We ran SCAN on RuCo₂Rh₃Al₆ (space group Pmm2) (remark: doubtful: it includes the strain energy of another functional's geometry) and found that its ΔEf is -1.05 eV atom⁻¹. When a neutral vacancy on the S sublattice (site 1 of 2) in indium(III) sulfide (space group Fddd) (in the sulfur-rich limit, using a cell of 40 atoms) is calculated with AM05 (remark: doubtful: it includes the strain energy of another functional's geometry), the formation energy E_f is 1.81 eV. When Ca₃HfZr₂N₆ (space group C2/m) is calculated with vdW-DF3-opt2 (remark: doubtful), the average electron effective mass is 0.26 m_0. We ran BEEF-vdW on Tl₂ZnSnSe₄ (space group I4̄2m) and found that its hole conductivity effective mass (directional harmonic mean) is 0.619 m_0. When TiVAs(1 0 0) (space group P4/nmm) (slab thickness = 5.3 Å) is calculated with vdW-DF2, the work function is 3.79 eV. We ran vdW-DF2 on Ga substituting for Sn (next to 8 In and 4 Sn) in In4Sn5 (space group I4/mmm) (1 in 15) (remark: doubtful: it includes the strain energy of another functional's geometry) and found that its ΔE_sub is 0.00 eV. When substitutional Y on the Ta site in AlB2-type tantalum diboride (4.17% Y doping) is calculated with DFT (r2SCAN), the cell length a is 3.095 Å, the unit-cell parameter c is 3.328 Å, the average distance from the dopant site to its 12 nearest neighbors is 2.482 Å and the volume change per atom is 0.980 %. When Zn substituting for In in PdAu2In (space group I-4m2) (1 in 8) is calculated with r2SCAN-L, the DOS within ~0.4 eV of EF is 0.339 states/eV per atom. We ran rev-vdW-DF2 on Ti₂ZnSn(1 0 0) (space group I4/mmm) (slab thickness = 6.0 Å) (remark: doubtful: it includes the strain energy of another functional's geometry) and found that its surface energy γ is 1.47 J/m^2. When wurtzite-derived Mg₂PN₃ is calculated with r2SCAN50, the computed largest Eg near the Fermi energy is 8.091 eV and the computed ε(lowest unoccupied) − ε(highest occupied) is 8.091 eV. Experiment gives Mg2PN3 (Cmc21) a band gap of 5.0 eV (powder, diffuse reflectance). When Ti2CuPt2 (space group Fmm2) is calculated with SOGGA11, the DOS within ~0.4 eV of EF is 0.901 states/eV per atom. When substitutional Ba on the K site in K₂CuNiF₆ (space group I4/mmm) (substituted fraction x = 1/6) is calculated with vdW-DF (remark: doubtful: it includes the strain energy of another functional's geometry), the ΔE_sub is -3.73 eV. When substitutional Se on the Cd site in wurtzite cadmium telluride (substituted fraction x = 1/18) is calculated with PBEsol0, the computed largest Eg near the Fermi energy is 2.245 eV and the computed ε(lowest unoccupied) − ε(highest occupied) is 2.245 eV. Measurements on CdTe (P63mc) find a band gap of 1.47 eV (film, UV-Vis absorption). When Au₃TaSeS₃ (space group R3m) is calculated with hybrid DFT (HSE06), the computed band gap is 1.32 eV. We ran hybrid DFT (HSE06) on Ga3N2P (space group Cmc21) and found that its volume is 13.9 Å3/atom. We ran rVV10 on Sb substituting for W (site 1 of 2) in SnW2MoS8 (space group Pmm2) (1 in 4) and found that its DOS within ~0.4 eV of EF is 0.331 states/eV per atom. When substitutional Bi on the Se site (site 2 of 6) in HfPt₃Se₆Te₂ (space group P3m1) (substituted fraction x = 1/18) is calculated with HSE06+D3(BJ), the DOS within ~0.4 eV of EF is 0.200 states/eV per atom. When HfVGe(1 0 0) (space group P4/nmm) (slab thickness = 7.3 Å) is calculated with hybrid DFT (HSE06), the work function is 4.19 eV. We ran HSEsol on Ti₃Co₂Au₃(101̄0) (space group P6̄2m) (slab thickness = 17.6 Å) and found that its work function is 4.07 eV. When a neutral vacancy on the B sublattice (site 2 of 2) in MgTa₃B₈ (space group P6/mmm) (periodic cell with 48 atoms) is calculated with OFR2, the DOS within ~0.4 eV of EF is 0.234 states/eV per atom. When substitutional Sn on the Ta site in nickel tantalate (space group P4₂/mnm) (substituted fraction x = 1/8) is calculated with DFT-PBEsol, the ΔE_sub is 5.26 eV. We ran DFT (r2SCAN) on TaV₂N₃ (space group R32) and found that its K0 is 351 GPa. When Y substituting for Ca in CaCo4P2 (space group P42/mnm) (1 in 4) is calculated with r2SCAN+SOC (remark: doubtful: it includes the strain energy of another functional's geometry), the ΔE_sub is -1.06 eV. When LiAgC₂(112̄0) (space group P6̄m2) (slab thickness = 5.6 Å) is calculated with optB88-vdW, the electron affinity χ is 4.06 eV. We ran DFT (r2SCAN) on the (010) surface of V9Ir (space group C2/m) (6.3 Å film) and found that its work function is 4.86 eV. We ran DFT (r2SCAN) on substitutional Y on the Sn site in A15 Mo₃Sn (substituted fraction x = 1/8) and found that its DOS within ~0.4 eV of EF is 0.566 states/eV per atom. We ran MS1 on a neutral H interstitial defect in NbWMo₁₄ (space group P4/mmm) (32-site supercell, all Δμ = 0 relative to the elemental phases) (remark: doubtful: it includes the strain energy of another functional's geometry) and found that its formation energy E_f is 0.57 eV. When PbAl2S4 (space group P4/nbm) is calculated with PET-MAD-S 1.6 (machine-learned potential), the volume is 23.3 Å3/atom. When substitutional Au on the Zn site in antiperovskite Fe₃ZnC (substituted fraction x = 1/8) is calculated with DFT-PBEsol (remark: doubtful), the total spin magnetic moment of the cell is 33.55 μB. We ran DFT (r2SCAN) on Ca₅Mg (space group P6̄m2) and found that its DOS within ~0.2 eV of EF is 1.131 states/eV per atom. When substitutional Se on the P site in Zr₅Pb₃P (space group P6₃/mcm) (substituted fraction x = 1/4) is calculated with DFT-PBEsol, the DOS within ~0.4 eV of EF is 0.531 states/eV per atom. We ran r2SCAN+rVV10 on Mn₄RhCo₃(1 0 0) (space group I4/mmm) (slab thickness = 4.0 Å) and found that its work function is 3.99 eV.